In2Te (Fmm2) by rev-vdW-DF2 -> calculated band gap E$_{g}$ 0.0 eV
Cu2Sb-type manganese aluminum germanide, [100] axis strained uniaxially by -1% by TASK -> calculated band gap E$_{g}$ 0.0 eV [observed: unstrained MnAlGe (P4/nmm): band gap = 0 eV (metallic, no gap)]
C$_{9}$H$_{3}$BCl$_{4}$F$_{2}$N$_{2}$ (P$\bar{1}$) by HISS -> calculated band gap E$_{g}$ 2.2 eV
Mg2 Se2 Sn3 Te3 (Immm), (001) plane strained biaxially by -1.5% by hybrid DFT (HSE06) -> calculated band gap E$_{g}$ 0.5 eV
C5 Fe1 O5 (C2/c), at 4 GPa by DFT (LDA) -> calculated band gap E$_{g}$ 3.4 eV
Al4 Ca2 Ga3 Li1 (P$\bar{4}$m2) by hybrid DFT (HSE06) -> calculated band gap E$_{g}$ 0.0 eV
Br5 Cs2 Hf1 I1 (I4mm) by hybrid DFT (HSE06) -> calculated band gap E$_{g}$ 3.7 eV
Ir1 La1 Pd1 (Imma), (001) plane strained biaxially by +4.5% by DFT (PBEsol) -> calculated band gap E$_{g}$ 0.0 eV